First-principles data

At the r2SCAN level, Sr3PbSc2As2O12 (space group Pn-3m) shows an average volume per atom of 12.0 Å³ per atom.
According to r2SCAN, La19Ir4In17 (space group P4/m) has an average volume per atom of 29.2 Å³ per atom.
According to r2SCAN, BaTh4(AsO4)6 (space group C2) has an average volume per atom of 15.0 Å³ per atom.
At the r2SCAN+rVV10 level, Ag3TiTaS6 (space group P3) shows an average volume per atom of 20.8 Å³ per atom.
According to r2SCAN, Cu2NiSi (space group Cmce) has an average volume per atom of 11.3 Å³ per atom.
At the PBEsol level, Zr2Pt7Au (space group Amm2) shows an average volume per atom of 16.0 Å³ per atom.
According to r2SCAN+rVV10, Na4PtO2(OH)2 (space group Cmmm) has an average volume per atom of 12.4 Å³ per atom.
According to r2SCAN, Zr16Au17In15 (space group Fmm2) has an average volume per atom of 22.7 Å³ per atom.
At the r2SCANh level, LiBa8Al12AsO24 (space group P-43m) shows an average volume per atom of 19.4 Å³ per atom.
According to r2SCAN, KMg4As3 (space group P4/mmm) has an average volume per atom of 25.5 Å³ per atom.
According to r2SCAN, PaPt2In (space group P21/m) has an average volume per atom of 20.7 Å³ per atom.
At the r2SCAN+rVV10 level, Ag2ThI6 (space group C2/m) shows an average volume per atom of 39.6 Å³ per atom.
At the r2SCAN+U level, ZnV3O8 (space group Iba2) shows an average volume per atom of 12.3 Å³ per atom. Experiment gives it a volume of 12.44 Å³/atom (diffraction).
According to HSE06, AlCrV2O6 (space group R3) has an average volume per atom of 9.6 Å³ per atom.
At the r2SCAN level, CsLi2TaSi4O12 (space group C2) shows an average volume per atom of 12.6 Å³ per atom.
At the r2SCAN level, BiPdZr8As3Te8 (space group R-3m) shows an average volume per atom of 25.9 Å³ per atom.
At the r2SCAN+rVV10 level, BaO3 (space group P-42_1m) shows an average volume per atom of 14.3 Å³ per atom.
At the r2SCAN level, HfCoPt6 (space group Fm-3m) shows an average volume per atom of 15.4 Å³ per atom.
At the r2SCAN+rVV10 level, CsKHf2Ta32Bi4 (space group P4mm) (no spin) shows an average volume per atom of 20.0 Å³ per atom.
At the r2SCAN level, Mg5TeSe3S (space group P3m1) shows an average volume per atom of 21.0 Å³ per atom.
According to r2SCAN, La4CuAl3O12 (space group P21/c) has an average volume per atom of 11.1 Å³ per atom.
According to HSE06, Mg5Si3As6Te2 (space group I-43m) has an average volume per atom of 25.5 Å³ per atom.
According to HSE06, Na3Cu3As2S6 (space group I-43m) has an average volume per atom of 28.8 Å³ per atom.
According to r2SCAN, Cs4LaH2S2 (space group P-3m1) has an average volume per atom of 38.2 Å³ per atom.
According to r2SCAN+rVV10, Cd3ZnTe4 (space group I-42m) has an average volume per atom of 32.8 Å³ per atom.
At the r2SCAN+rVV10 level, MgIn2GeSb4 (space group I-42m) shows an average volume per atom of 32.9 Å³ per atom.
According to r2SCAN0, YMg15ScSi7O32 (space group Cm) has an average volume per atom of 9.7 Å³ per atom.
At the r2SCAN level, CsRh3O6 (space group C2/m) shows an average volume per atom of 13.7 Å³ per atom.
At the r2SCAN+rVV10 level, Mg3CrGa12As16 (space group I-43m) shows an average volume per atom of 23.2 Å³ per atom.
According to PBEsol, calcite-type ScBO3 has an average volume per atom of 9.9 Å³ per atom. Experimentally, it has a volume of 9.93 Å³/atom (diffraction).
According to r2SCAN, CsNb3O6 (space group R-3) has an average volume per atom of 17.2 Å³ per atom.
According to r2SCAN, C15 LaPt2 (space group Fd-3m) has an average volume per atom of 19.9 Å³ per atom. In experiments on it, the volume is 19.43 Å³/atom (diffraction).